Crystal	Symmetry	Case	measured	Functional	Remark	Result
SrCu3O4	P4/mmm	-	-	MS1	doubtful: it includes the strain energy of another functional's geometry	E_form -1.22 eV per atom
PbCd2ZnSe4	Cm	+1.6% biaxial strain in the (010) plane	-	B3LYP	-	calculated minimum direct energy gap 2.099 eV
Mg4NiPtS8	C2/m	+1.6% uniaxial strain along [100], other dimensions held	-	r2SCAN	doubtful: the average over energy may be far from the value at the Fermi level itself, and can even change the other way	density of states N(E) averaged over approximately EF ± 0.4 eV 0.322 states/eV per atom
TiCo2Sn intermetallic	P4/mmm	biaxially strained by -0.5% in the (001) plane	-	r2SCAN	-	lowest zone-center optical phonon frequency (negative if imaginary) 136.3 cm^-1
Pd9NiAg2 intermetallic	P4/mmm	in the Pd9NiIn2 lattice	-	PBEsol	-	net spin moment 0.14 μB per atom
FrAg2CuS2	C2/m	-	-	GAM	-	E_form -0.40 eV per atom
LaFCl2	R3m	-	-	LDA	-	calculated minimum direct energy gap 4.179 eV
Ba3SrTa4Ir4	I4mm	-	-	r2SCAN	-	volume 27.4 Å^3/atom
Pt2SSeTe2	R3m	-	-	rVV10	-	lowest zone-center optical phonon frequency (negative if imaginary) -66.52 cm^-1
Ge3Sn2S2Te3	R3m	-	-	PET-OMat-S (machine-learned potential)	-	E_form -0.19 eV per atom
sodium gallium oxide NaGaO2	R-3m	in the AgGaO2 lattice	-	PBEsol	doubtful	direction-averaged hole mass mh (harmonic mean) 1.233 m_e
Ag2HgGeS4	I-42m	-	-	GW (G₀W₀@HSE06)	-	calculated minimum direct energy gap 1.416 eV
indium selenide In3Se4	R-3m	uniaxial [1-100] strain of -1.2%	unstrained In3Se4 (layered rhombohedral, R-3m): a = 3.964, c = 39.59 Å	r2SCAN+D3(BJ)	-	cell length c 38.42 angstrom; density 6.246 g cm⁻³; mean nearest-neighbour distance 2.714 angstrom; shortest In–neighbor distance in the first coordination shell 2.639 angstrom; maximum distance from In to its first-shell neighbors 2.828 angstrom; ⟨ε⊥⟩ 0.369 %
Zr4MoGa3 intermetallic	I4/mcm	-	-	r2SCAN+SOC	-	density of states N(E) averaged over approximately EF ± 0.4 eV 0.866 states/eV per atom
BaPdO3	P63/mmc	-	-	PBE0+SOC	-	calculated band-gap energy 3.91 eV
Ta6CAs5	Amm2	-	-	r2SCAN	-	volume 17.3 Å^3/atom
MnAlBSnO6	R3	-	-	HSE06	-	me* 0.47 m_e
strontium bismuth selenide Sr3Bi2Se6	R-3m	-	-	MACE-MPA-0+D3(BJ) (machine-learned potential)	-	bulk elastic modulus 43 GPa
PtNi4Al5 intermetallic	P4/m	-	-	PBEsol	-	volume 12.3 Å^3/atom
C34H22S4	C2/m	at 1.5 GPa	-	SCC-DFTB+LJ (tight binding)	-	direction-averaged hole mass mh (harmonic mean) 2.703 m_e
TiPtAl2 intermetallic	P4/mmm	-	-	r2SCAN+rVV10	doubtful: it includes the strain energy of another functional's geometry	E_form -0.76 eV per atom
yttrium manganese palladium germanide YMnPdGe2	I-4m2	in the YMnNiGe2 lattice	-	GAM	-	density of states N(E) averaged over approximately EF ± 0.2 eV 0.488 states/eV per atom; spin polarization P close to the Fermi level -30.13 %; highest spin magnetic moment among all atomic sites 3.669 Bohr magnetons
Cr3Au7 intermetallic	C2/m	-	-	MACE-MPA-0 (machine-learned potential)	not the ground state	bulk elastic modulus 126 GPa
sodium lead cobalt hydride NaPbCoH6	Cm	-	-	PBEsol	-	volume 10.1 Å^3/atom
ZrS3	P21/m	-0.75% uniaxial strain along [001]	ZrS3 (P21/m): a = 5.111, b = 3.618, c = 8.973 Å (powder XRD at room temperature, on the paper's own axes); unstrained ZrS3 (P21/m): density 3.82 g/cm³	HSE06+D3	-	unit-cell parameter a 5.125 angstrom; b 3.622 angstrom; cell length c 9.094 angstrom; density 3.712 g cm⁻³; mean nearest-neighbour distance 2.321 angstrom; shortest Zr–neighbor distance in the first coordination shell 2.595 angstrom
nickel tin phosphide NiSn2P3	Cm	-	-	SCAN	-	E_form -0.09 eV per atom
NaC9H7O7	P-1	uniaxial [001] strain of -0.5%	-	r2SCAN+D3(BJ)	doubtful	me* 8.79 m_e
vanadium telluride VTe	Cmcm	-	-	AM05	-	highest spin magnetic moment among all atomic sites 2.238 Bohr magnetons
LuSeH	P-6m2	-	-	PBEsol	-	optical transition energy (median) 5.042 eV
Li3Ga intermetallic	Fm-3m	-	-	PBEsol	-	density of states N(E) averaged over approximately EF ± 0.2 eV 0.393 states/eV per atom; ⟨vF⟩ 8.130 10⁵ m/s
HfGe3O8	P2	-	-	GLLB-SC	-	calculated band-gap energy 5.01 eV
InBPSb	P2221	-	-	PBEsol	doubtful	density of states N(E) averaged over approximately EF ± 0.2 eV 0.448 states/eV per atom